| compound | space group | system | experiment | method | remark | theoretical band gap [eV] |
|---|---|---|---|---|---|---|
| SnGe3S4 | Pm | - | Ge0.75Sn0.25S (Pnma): band gap 1.4 eV (nanostructure, diffuse reflectance) | HSE06@PBE | - | 1.49 |
| Mg2CdZnO4 | Pm | - | - | GW (G₀W₀@PBE) | - | 2.41 |
| diamond cubic silicon | Fd-3m | - | band gap 1.12 eV (diamond structure) | DFT-PBEsol | - | 0.47 |
| SnGeTe2 | Pmn21 | -1.5% (010) biaxial strain | - | DFT-r2SCAN | doubtful: so small a gap may close between the k-points | 0.08 |
| InGa3P3As | P3m1 | - | - | DFT-PBEsol | - | 0.69 |
| cesium lead chloride (CsPbCl3) | Pnma | - | - | DFT-PBE | - | 3.29 |
| Li2Ag2Sn2Sb3As | Fmm2 | -1.6% biaxial strain in the (100) plane | - | DFT-PBE | - | 0.00 |
| Pb2BiPO6 | P4/mmm | - | - | DFT-PBEsol | - | 0.00 |
| Li4WO4 | I4/m | - | - | DFT-r2SCAN | - | 0.00 |
| K2LaLuTe4 | C2/m | - | - | HSE06@PBE | - | 1.99 |
| WMo3Se8 | Pmm2 | - | - | HSE06@PBE | - | 1.30 |
| W2O3Se3 | Cmm2 | - | - | DFT-PBE | - | 0.00 |